ReMo$_{3}$S$_{8}$ [Pmm2], -0.8% biaxial strain in the (010) plane
functional: LDA
density of states within about 0.4 eV of the Fermi energy: 0.252 states/eV per atom

SnMo$_{2}$TiS$_{8}$ [C2/m], +0.75% uniaxial strain along [100]
functional: GFN1-xTB (tight binding)
remark: doubtful: it relaxed to a cell whose proportions differ from the given one's by over 8%
density of states within about 0.4 eV of the Fermi energy: 0.676 states/eV per atom
strain energy: 0.292 meV/atom
uniaxial stress σ (positive in tension): 0.377 GPa

CoNi3Si4 [Pmc21], +2.4% biaxial strain in the (001) plane, other dimensions held
functional: r2SCAN
density of states within about 0.4 eV of the Fermi energy: 0.300 states/eV per atom

MoW$_{2}$TaS$_{8}$ [Pmm2], +2.4% uniaxial strain along [100], other dimensions held
functional: PBEsol
density of states within about 0.4 eV of the Fermi energy: 0.214 states/eV per atom

CuBaF$_{4}$ [Cmc2$_{1}$]
functional: r2SCAN
remark: doubtful: this method may have relaxed the cell to another structure than the given one
density of states within about 0.4 eV of the Fermi energy: 0.303 states/eV per atom

MoNbN$_{2}$ [Pmma]
functional: PBE
density of states within about 0.4 eV of the Fermi energy: 0.441 states/eV per atom
energy measured from that of the P$\bar{3}$m1 ordering with an unlike-pair fraction of 25%: -11.43 meV/atom

VHf$_{2}$N$_{3}$ [P$\bar{3}$m1], -2.4% biaxial strain in the (11-20) plane
functional: PBEsol
density of states within about 0.4 eV of the Fermi energy: 0.453 states/eV per atom
strain energy: 17.15 meV/atom
⟨σ$_{∥}$⟩ (tension positive): -11.69 GPa

PtNi [R$\bar{3}$m], no spin
functional: LDA
remark: doubtful
density of states within about 0.4 eV of the Fermi energy: 1.819 states/eV per atom

Ti8Si5Ge3 [Pm]
functional: PBE
density of states within about 0.4 eV of the Fermi energy: 0.721 states/eV per atom

Mo$_{3}$Ti$_{3}$C$_{4}$Si$_{2}$ [P3m1]
functional: PBE
density of states within about 0.4 eV of the Fermi energy: 0.494 states/eV per atom

spinel LiTi2O4 [Fd-3m], +4.5% biaxial strain in the (001) plane, other dimensions held
functional: PBE
density of states within about 0.4 eV of the Fermi energy: 0.376 states/eV per atom
strain energy: 36.16 meV/atom
⟨σ$_{∥}$⟩ (tension positive): 11.17 GPa

Co8Si3Ge [Pm], spins alternating (010) planes
functional: PBEsol
density of states within about 0.4 eV of the Fermi energy: 1.035 states/eV per atom
maximum local spin moment: 0.000 μ_B
energy relative to the ferromagnetically initialized state: 3.83 meV per Co atom

Zr$_{2}$S$_{3}$Te [Pmn2$_{1}$], -3% biaxial strain in the (010) plane
functional: rev-vdW-DF2
remark: doubtful
density of states within about 0.4 eV of the Fermi energy: 0.415 states/eV per atom

Al$_{11}$W$_{2}$Ti$_{3}$ [P4mm], -2.4% uniaxial strain along [110], other dimensions held
functional: PBEsol
density of states within about 0.4 eV of the Fermi energy: 0.393 states/eV per atom
strain energy: 8.878 meV/atom
uniaxial stress σ (positive in tension): -7.984 GPa

brunogeierite (GeFe$_{2}$O$_{4}$), spins ferromagnetic
functional: r2SCAN
density of states within about 0.4 eV of the Fermi energy: 0.381 states/eV per atom
spin polarization around the Fermi energy: -98.50 %
maximum local spin moment: 3.632 μ_B
observed: GeFe2O4 (Fd-3m): ordered moment 4.05 μB (for Fe, the largest amplitude of a modulated moment, at 1.8 K, by neutron diffraction, on a powder)

Ni$_{2}$Co$_{3}$Si$_{10}$ [C2/m]
functional: PBE
density of states within about 0.4 eV of the Fermi energy: 0.207 states/eV per atom

Ba3Fe2O5S [P4/mmm]
functional: r²SCAN+rVV10
density of states within about 0.4 eV of the Fermi energy: 0.200 states/eV per atom
spin polarization around the Fermi energy: -54.12 %
maximum local spin moment: 3.857 μ_B

Mo9PtNiCu [P4mm]
functional: PBEsol
density of states within about 0.4 eV of the Fermi energy: 0.762 states/eV per atom

Hf3VO8 [C2/m]
functional: PBEsol
remark: doubtful
density of states within about 0.4 eV of the Fermi energy: 0.278 states/eV per atom
spin polarization around the Fermi energy: 99.13 %

WRu2IrO8 [Imm2], at 10 GPa
functional: revPBE
density of states within about 0.4 eV of the Fermi energy: 0.396 states/eV per atom

SnSi$_{9}$C$_{2}$ [Cm], -3% uniaxial strain along [010]
functional: LDA
density of states within about 0.4 eV of the Fermi energy: 0.163 states/eV per atom
uniaxial stress σ (positive in tension): -3.687 GPa

NbW2MoS8 [P3m1], -0.5% biaxial strain in the (0001) plane
functional: LDA
density of states within about 0.4 eV of the Fermi energy: 0.198 states/eV per atom

Nb$_{3}$TaO$_{8}$ [C2/m], at 5 GPa
functional: PBEsol
density of states within about 0.4 eV of the Fermi energy: 0.438 states/eV per atom

Sn$_{8}$Cu$_{3}$Au$_{5}$ [P2/m], +1% uniaxial strain along [001]
functional: vdW-DF2
density of states within about 0.4 eV of the Fermi energy: 0.449 states/eV per atom

TiNbHf$_{2}$O$_{8}$ [P$\bar{4}$2m], +0.75% biaxial strain in the (001) plane
functional: PBEsol
remark: doubtful
density of states within about 0.4 eV of the Fermi energy: 0.374 states/eV per atom

Ta$_{3}$WO$_{8}$ [Cmmm]
functional: revPBE
density of states within about 0.4 eV of the Fermi energy: 0.441 states/eV per atom

trigonal Nb3 Re1 S4 Se4 [P3m1]
functional: PBE+D3(BJ)
density of states within about 0.4 eV of the Fermi energy: 0.696 states/eV per atom

CSi$_{2}$ [Cm]
functional: PBE
density of states within about 0.4 eV of the Fermi energy: 0.143 states/eV per atom

AsAlB$_{2}$N$_{4}$ [P3m1]
functional: PBE+D3(BJ)
density of states within about 0.4 eV of the Fermi energy: 0.257 states/eV per atom

Ga$_{6}$PNAs$_{3}$Sb [Cm], +1% biaxial strain in the (010) plane
functional: r2SCAN
density of states within about 0.4 eV of the Fermi energy: 0.072 states/eV per atom

VZrO$_{4}$ [Pmc2$_{1}$], no spin
functional: rev-vdW-DF2+U
density of states within about 0.4 eV of the Fermi energy: 0.367 states/eV per atom

Ti2NbAlC2 [P3m1], at 6 GPa
functional: PBEsol
density of states within about 0.4 eV of the Fermi energy: 0.323 states/eV per atom